First-principles data

Q: What does DFT (PBEsol) give for 10H-ZnS in P63mc (+0.8% biaxial strain in the (10-10) plane)?
A: The volume is 19.4 Å^3/atom.
In the lab, unstrained ZnS (10-layer polytype, P63mc) shows a volume of 19.76 Å³/atom (diffraction).